Simulation summary

lanthanum fluoride selenide (P63/mmc, #194) was studied in DFT-HSE06, where its computed band gap equals 3.10 eV. In the lab, LaSeF (P4/nmm) shows a band gap of 2.2 eV.